DFT results

NaLaTi2O6 (I-42m), -2.25% uniaxial strain along [001], other dimensions held; SevenNet-0 (machine-learned potential); energy relative to the unstrained cell: 6.307 meV/atom; uniaxial stress, positive in tension: -7.896 GPa
Ba3Al2TiO8 (Cm, monoclinic), +0.5% biaxial strain in the (001) plane; GGA-PBEsol; volume: 14.7 Å³/atom
MnBiS2Cl (C2/m, monoclinic), +3% biaxial strain in the (001) plane; GGA-PBEsol; volume: 22.4 Å³/atom; vs experimental value: unstrained MnBiS2Cl (Pnma): volume = 22.68 Å³/atom (diffraction)
CdBi2 (P6/mmm); PET-OMAD-S (machine-learned potential); formation energy: 0.06 eV/atom
ZrScAuGa (F-43m, cubic); PET-OMat-S (machine-learned potential); volume: 19.7 Å³/atom
Ge6SSe2Te3 (C2/m); PET-OMat-S (machine-learned potential) (remark: without LO-TO splitting); highest zone-center phonon frequency: 171 cm-1
AsI3 (P-31m, trigonal); rev-vdW-DF2; formation energy: -0.53 eV/atom; vs experimental value: AsI3 (R-3): formation enthalpy = -13.7 kcal/mol (298 K)
ordered Mg0.5Zn0.5S0.5Se0.5 (P3m1, trigonal), +1.2% biaxial strain in the (0001) plane; GGA-PBE; calculated smallest direct gap: 2.011 eV
Ba2CaWO6 (Fm-3m, cubic), -0.8% biaxial strain in the (001) plane; GGA-PBEsol; energy relative to the unstrained cell: 1.870 meV/atom; mean in-plane stress, positive in tension: -2.327 GPa
Co2Al5 (C2/m, monoclinic), +2.4% biaxial strain in the (100) plane, other dimensions held; rev-vdW-DF2; density of states within about 0.2 eV of the Fermi level: 0.437 states/eV per atom
Bi4AsO4Br (C2/m), at 0.5 GPa; GGA-PBE (remark: doubtful: the gap is so narrow that the bands may be crossed or inverted); calculated smallest direct gap: 0.275 eV
CuAu-ordered Ga2AsP (P-4m2), +1% biaxial strain in the (001) plane; GW (G0W0 from PBE); calculated band gap: 1.15 eV; vs experimental value: unstrained Ga2AsP (alloy, F-43m): band gap = 2.0 eV (300 K)
h-BN (P63/mmc), +3% uniaxial strain along [0001], other dimensions held; optB88-vdW; mean electron effective mass: 0.54 m_e
ordered ZnSe0.5Te0.5 (P-4m2, tetragonal), +0.5% biaxial strain in the (100) plane; PBE0; calculated band gap: 2.59 eV; vs experimental value: unstrained ZnSe0.5Te0.5 (alloy, F-43m): band gap = 2.3 eV
Ta4MnS8 (P6_3/mmc, hexagonal); GGA-PBE; net magnetic moment: 0.31 μB/atom
Al2NP (P3m1, trigonal); HSE; calculated band gap: 0.21 eV